Simulation summary

K4Pt2TeSe3 (space group Cm) was studied in r²SCAN, where its V/N equals 28.5 Å^3/atom. Within PBEsol, tetragonal Hf2Cu2Ga (space group #127) is found to have a V/N of 16.1 Å^3/atom. Within HSE06, orthorhombic Ca2C3 (space group #58) is found to have a V/N of 17.2 Å^3/atom. Cs4KRb3Cd8Sb4As4 (space group P1) was studied in PBEsol, where its V/N equals 32.0 Å^3/atom. YScNb3C4 (space group Cm) was studied in PET-OMAD-S (machine-learned potential), where its V/N equals 13.3 Å^3/atom. monoclinic Mg2Cd2HgSSe4 (space group #6) was studied in r²SCAN, where its V/N equals 27.2 Å^3/atom. monoclinic Nb5Mo (space group #12) was studied in PBEsol, where its V/N equals 17.1 Å^3/atom. Within SevenNet-l3i5 (machine-learned potential), cubic Sn4Te3Se (space group #221) is found to have a V/N of 31.7 Å^3/atom. rhombohedral Y3Sc2 (space group #166) was studied in r²SCAN, where its V/N equals 29.8 Å^3/atom. Within PET-OMat-S (machine-learned potential), orthorhombic SrPb4Se2S3 (space group #71) is found to have a V/N of 28.5 Å^3/atom. Within MACE-MPA-0 (machine-learned potential), rhombohedral Mn3Cr4Fe3CoSi5 (space group #160) is found to have a V/N of 11.2 Å^3/atom. monoclinic Ba6RuPtPd8Au8 (space group #3) was studied in r2SCAN+rVV10, where its V/N equals 21.1 Å^3/atom. As measured, ScSe (Fm-3m) has a volume of 20.09 Å³/atom (diffraction). orthorhombic scandium monoselenide (space group #63) was studied in r²SCAN, where its V/N equals 20.5 Å^3/atom. Within PBEsol, orthorhombic K2Hf2BrCl5 (space group #38) is found to have a V/N of 26.0 Å^3/atom. Within r²SCAN, tetragonal LaCo4B4 (space group #86) is found to have a V/N of 10.5 Å^3/atom. Within HSE12, orthorhombic Zr2Hf4SeS (space group #38) is found to have a V/N of 19.6 Å^3/atom. monoclinic TaNbSnO6 (space group #5) was studied in PBEsol, where its V/N equals 12.9 Å^3/atom. orthorhombic BaAg2GeSe2S2 (space group #42) was studied in PBEsol, where its V/N equals 24.3 Å^3/atom. tetragonal Ti3Ru2Cu (space group #123) was studied in PET-OMAD-S (machine-learned potential), where its V/N equals 14.1 Å^3/atom. Within PBEsol, rhombohedral SrBi2HfO6 (space group #146) is found to have a V/N of 15.4 Å^3/atom. Within PET-MAD-S 1.6 (machine-learned potential), rhombohedral ZnInPS (space group #160) is found to have a V/N of 22.9 Å^3/atom. When InTe (Fm-3m) is measured, the volume is 29.22 Å³/atom (diffraction). Within rMS-RPBEl, InTe (space group Pnnm) is found to have a V/N of 30.0 Å^3/atom. hexagonal SrCa5Se6 (space group #189) was studied in HSE06, where its V/N equals 27.3 Å^3/atom. Within HSE06, rhombohedral Cd4HgSTe4 (space group #160) is found to have a V/N of 33.3 Å^3/atom. Within PET-MAD-S 1.6 (machine-learned potential), triclinic Mg3Zr2TaZn3Sn3 (space group #2) is found to have a V/N of 19.2 Å^3/atom. rhombohedral Rb2SrCr2O8 (space group #166) was studied in SOGGA, where its V/N equals 15.6 Å^3/atom. monoclinic Au4Ag7Sb (space group #12) was studied in r2SCAN+D3(BJ), where its V/N equals 17.6 Å^3/atom. Pb6Te3SeS2 (space group Pmmm) was studied in LDA, where its V/N equals 28.7 Å^3/atom. Within MACE-MPA-0 (machine-learned potential), rhombohedral Be3HgTeS3 (space group #160) is found to have a V/N of 19.3 Å^3/atom. monoclinic Pb2Ti4O9F2 (space group #12) was studied in PBEsol, where its V/N equals 12.3 Å^3/atom. As measured, TiGe2 (Fddd) has a volume of 15.97 Å³/atom (diffraction). hexagonal titanium digermanide (space group #180) was studied in LDA, where its V/N equals 15.1 Å^3/atom. Within r2SCAN+D4, monoclinic Rb2CdZn2O4 (space group #12) is found to have a V/N of 15.9 Å^3/atom.